Simulation summary

| Formula | Space group | measured | Functional | Remark | Theoretical minimum direct band gap [eV] |
|---|---|---|---|---|---|
| Rb2PdBr4 | I4/mmm | - | HSE | - | 2.76 |
| B1 BaO | - | smallest direct gap 3.98 eV (NaCl type, single crystal, 2 K, direct gap at X point) | HSE | - | 3.32 |
| YBi2O4I | P4/mmm | - | HSE | - | 2.76 |
| BiO2 | C2/c | optical gap 2.0 eV (at an unstated temperature) | HSE | - | 2.40 |
| RbLuZnTe3 | Cmcm | - | HSE | - | 2.08 |
| KCdPO4 | P63 | - | r²SCAN | - | 3.63 |
| NdBO3 | P21/m | - | r²SCAN | 4f levels left out | 5.21 |
| TlTcO4Cl2 | Fmm2 | - | r²SCAN+rVV10 | - | 2.42 |